At the PBE+MBD-FI level, mercuric bromide (space group Cmc2₁, No. 36) (scheme: MBD-FI, parts: molecules) shows an equilibrium volume V0 calculated with PBE+MBD-FI of 35.27 Å3/atom and a lattice energy E_latt (PBE+MBD-FI) of 61.5 kJ/mol. In experiments on HgBr2 (Cmc21), the volume is 32.73 Å³/atom (diffraction).